| Formula | Symmetry | Method | Formation energy per atom [eV per atom] | measured |
|---|---|---|---|---|
| titanium nitride Ti<sub>2</sub>N | R-3m | PBEsol | -1.41 | Ti2N (P42/mnm): formation enthalpy = -397.4 kJ/mol, or -1.373 eV/atom (handbook value quoted as experimental) |
| Si2As2O | Cmc21 | PBE+D3 | -0.67 | - |